Simulation summary

Compound & Symmetry & System & Method & Remark & Heat of formation [eV/atom] & measured \\
\hline
Zr$_7$HfN$_8$ & C2/m & - & PET-MAD-S 1.6 (machine-learned potential) & - & -1.97 & - \\
NbScS$_4$ & P2/m & ultrathin sheet, number of layers: 1 & PBEsol & doubtful: it includes the strain energy of another functional's geometry & -1.30 & - \\
SnGeBi$_4$Se$_8$ & Cm & ultrathin sheet, number of layers: 1 & r2SCAN+D3(BJ) & - & -0.33 & - \\
orthorhombic Ta$_3$N$_5$ & - & - & PW91 & doubtful: it includes the strain energy of another functional's geometry & -1.33 & formation enthalpy -849.8 kJ/mol (powder, high-temperature oxide melt drop solution calorimetry) \\
Cd$_6$Te$_2$S$_3$Se & Cm & - & vdW-DF & - & -0.64 & - \\
Sr2TiSnO6 & Fm-3m & - & r²SCAN & doubtful: it includes the strain energy of another functional's geometry & -2.99 & - \\
In$_2$Zn$_2$S$_5$ & P6$_3$mc & ultrathin sheet, number of layers: 1 & PBE+D3(BJ) & - & -0.61 & - \\
anti-CdI2-type Ti$_2$O & - & - & PBE & - & -1.81 & - \\
AlGaAsSb & Cm & - & PET-OMat-S (machine-learned potential) & - & -0.26 & - \\
InSc2N3 & Immm & - & LDA & - & -1.57 & - \\
Al$_2$NP & R3m & - & PBEsol & - & -0.70 & - \\
IrCu5 & C2/m & - & PBE & doubtful: it includes the strain energy of another functional's geometry & 0.09 & - \\